formula & symmetry & case & method & remark & result & experiment \\
\hline
half-Heusler HfPdSn & F-43m & - & revM11 & - & computed Eg (direct) 5.880 eV & - \\
tetragonal AgHg2AlTe4 & I-42m & under an applied pressure of 3 GPa & OFR2 & - & computed Eg (direct) 0.528 eV & - \\
tetragonal MgAg2SiTe4 & I-42m & (100) biaxial strain, ε = -3% & HSE06 hybrid DFT & - & computed Eg (direct) 1.340 eV; energy relative to the unstrained structure 7.933 meV per atom; average in-plane stress (σxx + σyy)/2 (tensile > 0) -1.360 GPa & - \\
orthorhombic ScGe2TaO6 & Amm2 & - & DFT (PBEsol) & - & computed Eg (direct) 3.033 eV & - \\
rhombohedral Cd3Zn4Se7 & R3m & ε_biax = +2% in the (0001) plane, all other strains zero & TM & - & computed Eg (direct) 0.859 eV & - \\
CsPbI3 & I4/mcm & - & DD-r2SCANH & - & computed Eg (direct) 2.734 eV & - \\
rhombohedral RaGa2H6 & R3m & - & RS-DDH+SOC & - & computed Eg (direct) 4.232 eV & - \\
orthorhombic SrPbO2 & Pmmn & - & DFT (PBEsol) & - & computed Eg (direct) 1.310 eV & - \\
hexagonal diamond Si & P63/mmc & - & HLE16 & - & computed Eg (direct) 1.522 eV & Si (phase not stated): smallest direct gap 3.4 eV (4 K) \\
tetragonal In4PAs2Sb & P-42m & - & r2SCAN meta-GGA & doubtful: the gap is so narrow that the bands may be crossed or inverted & computed Eg (direct) 0.015 eV & - \\
rhombohedral Mg2Zn5S5Te2 & R3m & - & HSE06 hybrid DFT & - & computed Eg (direct) 1.223 eV; directional harmonic mean hole mass ⟨1/mh*⟩⁻¹ 0.335 m_e & - \\
stannite Cu2ZnSnSe4 & - & - & HSE06 hybrid DFT & - & computed Eg (direct) 0.631 eV & Cu2ZnSnSe4 (kesterite, I-4): band gap 1.0 eV (approximate value) \\
trigonal MgCd3S3Se & P3m1 & under an applied pressure of 1 GPa & HSE06 hybrid DFT & - & computed Eg (direct) 2.043 eV & - \\
Ba2CdB2O6 & C2/m & +3% uniaxial strain along [010] & GW (G₀W₀@HSE06) & - & computed Eg (direct) 5.913 eV & - \\
orthorhombic SnGe2SiO8 & Cmmm & - & HSE06 hybrid DFT & - & computed Eg (direct) 3.845 eV & - \\
wurtzite HgS & P6_3mc & - & CAM-B3LYP & - & computed Eg (direct) 2.917 eV & HgS (P3221): band gap 2.0 eV \\
trigonal ordered In0.5Ga0.5Te & P3m1 & ε_biax = +2.4% in the (0001) plane, all other strains zero & HSEsol & - & computed Eg (direct) 0.446 eV & - \\
TeO3 & R-3c & -4.5% biaxial strain in the (11-20) plane, other dimensions held & evGW0@PBEsol & - & computed Eg (direct) 4.191 eV & - \\
LiTiRhPb & F-43m & - & DD-RSH-CAM & - & computed Eg (direct) 1.823 eV & - \\
ZnAl2S4 & R-3m & - & GW (G₀W₀@r2SCAN) & - & computed Eg (direct) 3.053 eV & - \\
rhombohedral TiTeHI & R3m & - & r2SCAN meta-GGA & - & computed Eg (direct) 1.579 eV & - \\
GaTe & R-3m & - & TASK & - & computed Eg (direct) 1.488 eV & GaTe (P63/mmc): smallest direct gap 1.45 eV (film, optical transmission) \\
Pb2STe & Pmn21 & - & TASK & - & computed Eg (direct) 1.423 eV & - \\
Ruddlesden-Popper Ba2ZrO4 & I4/mmm & - & LMBJ & - & computed Eg (direct) 4.267 eV & - \\
trigonal Ga2Al2P3As & P3m1 & - & r2SCAN+rVV10 & - & computed Eg (direct) 1.633 eV & - \\
tetragonal Zn3SSe2 & I-4m2 & (001) biaxial strain, ε = +1.6% & evGW0@r2SCAN & - & computed Eg (direct) 2.875 eV & - \\
cubic ordered In0.25Al0.75P & P-43m & at the lattice parameters of InAl3As4 & BLYP & - & computed Eg (direct) 1.121 eV & - \\
rhombohedral Pb4SnSe2Te3 & R3m & - & r2SCAN+SOC & doubtful: the gap is so narrow that the bands may be crossed or inverted & computed Eg (direct) 0.039 eV & - \\
trigonal Li2Ta2SeS3 & P3m1 & - & DD-RSH-CAM+SOC & - & computed Eg (direct) 1.564 eV & - \\
rhombohedral RbBaSrO6I & R3 & at the lattice parameters of CsBaSrO6I & r2SCAN meta-GGA & - & computed Eg (direct) 2.898 eV & - \\
tetragonal HfSiO4 & I4_1/a & at the lattice parameters of TiSiO4 & HISS & - & computed Eg (direct) 8.235 eV & - \\
hexagonal BaHSI & P6_3mc & - & HSE06 hybrid DFT & - & computed Eg (direct) 5.028 eV; VRH shear modulus G 6.61 GPa; Young's modulus E in the Hill approximation 17.62 GPa; c11 28.65 GPa; c12 17.99 GPa; c13 10.86 GPa & - \\